Simulation summary

Compound  Space group  Case  Theory  Remark  Atomic volume [Å³/atom]  experimental value
hexagonal MoReTe4  P-6m2  -  rev-vdW-DF2  -  25  -
trigonal Si3C2Ge  P3m1  -  GGA-PBE  -  13  -
rutile GeO2  P4_2/mnm  +0.8% [100] uniaxial strain  rigid-ion Morse (force field)  -  9  unstrained GeO2 (P42/mnm): volume 9.22 Å³/atom (diffraction)
trigonal LaYO3  P-3m1  +3.6% biaxial strain parallel to (0001)  r²SCAN  -  15  -
MgSnN2  P3m1  -  vdW-DF-C09  -  14  -
orthorhombic MnZnTiO4  Imma  +0.75% [001] uniaxial strain  GGA-PBE  -  11  -
delta-WN  P-6m2  +1.2% uniaxial strain along [1-100]  PET-MAD-S 1.6 (machine-learned potential)  -  10  unstrained WN (P-6m2): volume 10.23 Å³/atom (diffraction)
tetragonal Sr2NbWO6  P4/m  -  GGA-PBEsol  -  13  -
D023 ZrAl3  -  +1.5% biaxial strain parallel to (001)  PET-MAD-S 1.6 (machine-learned potential)  -  18  unstrained ZrAl3 (I4/mmm): volume 17.28 Å³/atom (diffraction)
orthorhombic Mn2SnS4  Cmmm  -2.4% biaxial strain parallel to (001)  PET-OMat-S (machine-learned potential)  -  19  -
orthorhombic Fe3Co3Pt2  Pmmm  -  optB88-vdW  -  13  -
hexagonal Al2Te3  P6_1  -  PET-OMAD-S+D3(BJ) (machine-learned potential)  -  29  -
GeSi2O6  C2  -2.4% uniaxial strain along [001]  rigid-ion Morse (force field)  -  13  -
monoclinic WTa7  P2/m  -  PW91  -  18  -
tetragonal BaAg2Se2  I4/mmm  -  PBE+D4  -  24  -
orthorhombic Pd3Ni3Sn2  Pmm2  -  GGA-PBE  -  15  -
Li3Ag3PAs  P3m1  at 20 GPa  GGA-PBEsol  -  13  -
tetragonal Ba2FeNbO6  P4/mmm  +1.5% biaxial strain parallel to (001)  GGA-PBE  not the ground state  14  -
orthorhombic Ru5Co3Al8  Pmmm  -  SCAN  -  12  -
cubic MnFeCoIn  F-43m  -  optB88-vdW  -  13  -
monoclinic InSb3Te6  Cm  -  PBE+D3(BJ)  -  31  -
hexagonal TiSSe  P-6m2  -  PBE+D3(BJ)  -  20  -
tetragonal InPbO2  P4/mmm  -  r²SCAN  -  16  -
cubic Ba2ZrTiO6  Fm-3m  -  LDA  -  13  -
orthorhombic MgSiN2  Pna2_1  +2.4% biaxial strain parallel to (010)  PBE+D3(BJ)  -  11  -
orthorhombic PbTa2O6  Pnma  -  GGA-PBEsol  -  13  -
orthorhombic MnFe2Ni9  Cmmm  +1.6% biaxial strain parallel to (001)  MEAM (force field)  -  11  -
orthorhombic ScGaAlN3  Imm2  -  GGA-PBE  -  10  -
tetragonal KNaMnF4  P4/mmm  -  PBE+U  -  16  -
HfTiC2  R-3m  -  SevenNet-l3i5 (machine-learned potential)  -  11  -
monoclinic LuScTa2O8  C2  -1% biaxial strain parallel to (001)  MACE-MPA-0 (machine-learned potential)  -  12  -
alpha-Li3Sb  -  -  r²SCAN  -  20  volume 19.88 Å³/atom (diffraction)